First-principles data

1. cesium tribromide (CsBr₃) in Pnma, No. 62, (010) surface, 13.1 Å film: WC (remark: doubtful: it includes the strain energy of another functional's geometry) surface energy σ 0.1 J m-2
2. kesterite copper zinc germanium sulfide, Na-on-Zn substitution, 1 in 4: LAK calculated largest gap near EF 1.435 eV, calculated HOMO-LUMO energy gap ΔEHL 0.000 eV [experiment: undoped Cu2ZnGeS4 (I-4): band gap = 2.25 eV (single crystal, spectroscopic ellipsometry at room temperature)]
3. MgInSiN3 in Cc, Al substituting for Si, 1 in 8: BLYP+D3 (remark: doubtful: it includes the strain energy of another functional's geometry) substitution energy E_sub 1.2 eV
4. Mg₃RhCu₂In₃ in P6̄2m, No. 189, (101̄0) surface, 6.6 Å film: BLYP density of states within about 0.2 eV of the Fermi energy 0.424 states/eV per atom
5. La2FeSnO6 in R-3, (11-20) surface, 8.7 Å film: DFT-PBEsol (remark: not the ground state; doubtful: the cell's symmetry or starting geometry may have kept it from a lower structure) calculated bandgap energy 0.0 eV
6. Sc₃NiAl₅ in P31m, No. 157, neutral Al vacancy (9-fold site), 27-atom cell: OFR2 density of states within about 0.4 eV of the Fermi energy 0.449 states/eV per atom
7. PdAuBi4 in P21/c, (010) surface, 3.4 Å film: DFT-PBEsol density of states within about 0.2 eV of the Fermi energy 0.559 states/eV per atom
8. Nb₂Pt₃ in C2/m, No. 12, Ag-on-Pt substitution (next to 8 Nb and 4 Pt), 1 in 21: N12 (remark: doubtful: it includes the strain energy of another functional's geometry) substitution energy E_sub 1.8 eV
9. MgAlGaSe₂Te₂ in C2, No. 5: MS2 (remark: doubtful: it includes the strain energy of another functional's geometry) enthalpy of formation -0.8 eV/atom
10. chalcopyrite silver indium telluride, Fe-on-In substitution, 1 in 10: DFT-PBEsol substitution energy E_sub 1.6 eV
11. BaZn₂Al₄Ga in Immm, No. 71: HSEsol calculated bandgap energy 0.0 eV
12. HfPtS₂Se₂ in P3m1, No. 156, Te-on-Se substitution (next to 3 Pt), 1 in 8: optB88-vdW (remark: doubtful: it includes the strain energy of another functional's geometry) substitution energy E_sub 0.2 eV
13. Hf₅Ga₂Sb in Fmmm, No. 69, neutral Ga vacancy, 32-atom cell, from the pure elements: DFT-PBEsol defect formation energy 2.8 eV
14. La₆GaSb₂ in P6̄2m, No. 189, (101̄0) surface, 22.1 Å film: DFT-r2SCAN work function 2.9 eV
15. MgCdZn₆O₈ in P3m1, No. 156, neutral Zn vacancy (site 1 of 2), 32-atom cell, from the pure elements: r2SCAN+rVV10 (remark: doubtful: it includes the strain energy of another functional's geometry) defect formation energy 6.2 eV
16. MnCoSn₄, thin (100)-oriented layer, about 10 Å thick: DFT-r2SCAN density of states within about 0.2 eV of the Fermi energy 0.578 states/eV per atom, spin polarization around the Fermi energy -27.93 %, max. atomic spin moment ms 3.975 Bohr magnetons
17. sillimanite (Al₂SiO₅) in Pnma, No. 62, vanadium-on-Si substitution, 1 in 4: DFT-r2SCAN a-axis length 7.705 Å, length of lattice vector b 5.819 Å, cell length c 7.567 Å, avg. dopant–NN distance (4 neighbors) 1.770 Å, relative change in mean atomic volume 2.135 %
18. TiCoPt2Al2 in Pm: HSEsol density of states within about 0.4 eV of the Fermi energy 0.482 states/eV per atom
19. ZnIn₂Se₃S in Cm, No. 8: PET-OMat-S (machine-learned potential) bulk modulus K 36 GPa
20. Cr₅Ir in P4/mmm, No. 123, Au-on-Ir substitution, 1 in 4: MS-PBEl (remark: doubtful) density of states within about 0.4 eV of the Fermi energy 0.576 states/eV per atom, spin polarization around the Fermi energy 58.93 %, net spin magnetization integrated over the cell 13.45 Bohr magnetons, max. atomic spin moment ms 2.706 Bohr magnetons
21. magnesium oxide (MgO), Ga-on-Mg substitution, 1 in 16: MGGAC net spin magnetization integrated over the cell 0.967 Bohr magnetons, max. atomic spin moment ms 0.406 Bohr magnetons
22. Cd₃Zn₃Se₅Te in P3m1, No. 156, Cl-on-Se substitution (site 2 of 5), 1 in 15: DFT-HSE06 (remark: doubtful: it includes the strain energy of another functional's geometry) substitution energy E_sub 1.2 eV
23. matlockite-type BaFI in P4/nmm, (100) surface, 4.6 Å film: DFT-PBEsol surface energy σ 0.2 J m-2
24. Ni₇B₃ in P6₃mc, No. 186, neutral B vacancy, 40-atom cell: DFT-r2SCAN density of states within about 0.4 eV of the Fermi energy 0.675 states/eV per atom
25. YCuBi₂ in P4/nmm, No. 129: DFT-HSE06 (remark: doubtful: it includes the strain energy of another functional's geometry) enthalpy of formation -0.6 eV/atom
26. IrPdCuGa in F4̄3m, No. 216, neutral antisite Cu on the Ga sublattice, 32-atom cell, from the pure elements: DFT-r2SCAN defect formation energy 1.8 eV
27. Ba4Sn3Ge9 in Cm: DFT-r2SCAN density of states within about 0.4 eV of the Fermi energy 0.392 states/eV per atom
28. AuCu4 in I4/m, (110) surface, 4.1 Å film: DFT-r2SCAN work function 4.3 eV
29. YZr₃ in P6₃/mmc, No. 194, (0001) surface, 10.4 Å film: SevenNet-l3i5 (machine-learned potential) surface energy σ 0.7 J m-2
30. Li₂In₂SiS₆ in Cc, No. 9: DFT-HSE06 a-axis length 12.18 Å, length of lattice vector b 7.096 Å, cell length c 12.15 Å [experiment: a = 12.074, b = 7.022, c = 12.08 Å (single crystal, 296 K, single-crystal diffraction, on the paper's own axes)]
31. CuZn2P2O8 in P-1, Hg substituting for Zn, 1 in 4: PBEsol+U net spin magnetization integrated over the cell 1.999 Bohr magnetons, max. atomic spin moment ms 0.683 Bohr magnetons
32. Co₃CuS₈ in R3̄, No. 148, Al-on-Co substitution, 1 in 6: DFT-r2SCAN density of states within about 0.4 eV of the Fermi energy 0.360 states/eV per atom, spin polarization around the Fermi energy 47.70 %, net spin magnetization integrated over the cell 4.415 Bohr magnetons, max. atomic spin moment ms 1.209 Bohr magnetons